rVV10 run on C26H16O2 [P21/c, #14] (remark: doubtful: the cell isn't fully relaxed) finished: hole mass (harmonic mean over directions) = 1.784 m_e
rev-vdW-DF2 run on Cr2NbSe5S [Cm, #8], +0.5% axial strain in the [010] direction finished: calculated band gap = 0.00 eV
r2SCAN+rVV10 run on PtSSe [P3m1, #156], biaxially strained by -3% in the (0001) plane finished: calculated smallest direct gap = 1.005 eV
PET-OMat-S (machine-learned potential) run on Ag2Pd3 [P4/mmm, #123], (001) plane strained biaxially by +2%, remaining dimensions unchanged finished: energy relative to the unstrained cell = 10.17 meV/atom, mean in-plane stress, positive in tension = 4.768 GPa
GFN1-xTB (tight binding) run on PtRu9 [P-6m2, #187] finished: bulk modulus = 188 GPa
HSE06 run on BaSnHf2O6 [Fm-3m] finished: volume = 14.3 Å³ per atom
r²SCAN run on Sn2MoZrS8 [C2/m, #12], -2.4% axial strain in the [100] direction finished: density of states within about 0.4 eV of the Fermi level = 0.424 states/eV per atom, energy relative to the unstrained cell = 3.425 meV/atom, uniaxial stress, positive in tension = -1.826 GPa
PBEsol run on Sc2P2Se3Te3 [Pm, #6], under 4 GPa pressure finished: volume = 22.2 Å³ per atom
PBEsol run on Rh9CrV2 [P4/mmm, #123] finished: bulk modulus = 281 GPa
AM05 run on Ni2MnMo [I4/mmm, #139] finished: magnetic moment = 0.48 μB per atom
r²SCAN run on Hf6CoS2 [P-62m] finished: volume = 17.6 Å³ per atom
PBEsol run on Hf [Im-3m, #229] finished: density of states within about 0.2 eV of the Fermi level = 1.784 states/eV per atom, mean Fermi velocity = 4.172 10⁵ m/s
QSGW run on MgMnSe2 [P-4m2], at 6 GPa finished: calculated band gap = 3.23 eV
GLLB-SC run on PbMg2H6 [P-31m, #162] finished: electron effective mass = 0.37 electron masses
HSE06 run on Hf2TaS5Te [P3m1] (remark: doubtful: it includes the strain energy of another functional's geometry) finished: formation energy = -1.34 eV per atom
r²SCAN run on BaCaRh4In2 [P2/m] finished: formation energy = -0.38 eV per atom
PBEsol run on ScFeLa2Se6 [Fm-3m, #225], using the La2FeAlSe6 cell parameters (remark: doubtful) finished: magnetic moment = 0.09 μB per atom
PBEsol+D3(BJ) run on Zn2PN3 [Cmce, #64] (remark: doubtful: it includes the strain energy of another functional's geometry) finished: formation energy = -0.26 eV per atom
r²SCAN run on Mo2La2C3 [C2/m, #12] finished: formation energy = -0.33 eV per atom
r²SCAN run on In2FeS4 [I-4, #82], biaxially strained by -1% in the (110) plane finished: lattice constant c = 10.88 Å, density = 4.075 g/cm³, mean distance to the nearest neighbour = 2.372 Å, shortest distance from Fe to its first shell of neighbours = 2.328 Å, longest distance from Fe to its first shell of neighbours = 2.333 Å, strain normal to the (110) plane = 0.539 %; vs experiment: unstrained In2FeS4 (indite, Fd-3m): density = 4.59 g/cm³ (given as specific gravity)
PET-OMat-S (machine-learned potential) run on FeCoMn [Pnma] (remark: without LO-TO splitting) finished: highest zone-center phonon = 304 cm⁻¹
LDA run on LiNbIrAl [P42/mmc] (remark: doubtful: it includes the strain energy of another functional's geometry) finished: energy relative to the F-43m order = 164.2 meV/atom
r²SCAN run on ZrYSbO6 [P-31c, #163] (remark: doubtful) finished: hole mass (harmonic mean over directions) = 1.943 m_e
vdW-DF-cx run on 3R-MoSe2 [R3m], +1% uniaxial strain along [0001] finished: calculated band gap = 1.02 eV; vs experiment: MoSe2 (3-layer polytype, R3m): optical gap = 1.4 eV (nanostructure, 2 layers, 4 K, photoluminescence)